First-principles data

[LDA] InGaSe2 (Cm) (remark: doubtful: it includes the strain energy of another functional's geometry): E_form = -0.45 eV per atom
[GGA-PBE] hexagonal-diamond Ge (P63/mmc), neutral vacancy, 36-atom cell, from the pure elements (remark: doubtful: it includes the strain energy of another functional's geometry): defect formation enthalpy ΔH_f = 1.61 eV; vs experiment: Ge (Fd-3m): vacancy formation energy 2 eV (quenching)
[GGA-PBEsol] CdZn2S3 (P3m1): unit-cell edge length a = 3.879 Å, lattice parameter c = 19.26 Å
[GGA-PBE] Cd2SSe (P3m1): atomic volume = 27.7 Å³ per atom
[LDA] BaCoNiAs2 (I-4m2): magnetic moment = 0.11 μB per atom
[HSE06@PBE] rhombohedral In2O3(0001) surface, 4.9 Å film: calculated lowest direct band-gap energy E_dir = 2.596 eV; vs experiment: bulk In2O3 (Ia-3): optical gap 3.7 eV (roughly, the onset of strong absorption, above a weak onset, at an unstated temperature)
[GGA-PBEsol] rhombohedral BiFeO3 (remark: not the ground state): largest local spin magnetic moment μ_spin = 3.560 μB; vs experiment: ordered moment 3.8 μB (for Fe, approximate)
[SevenNet-0 (machine-learned potential)] LaYSc2O6 (Pmn21): E_form = -3.57 eV per atom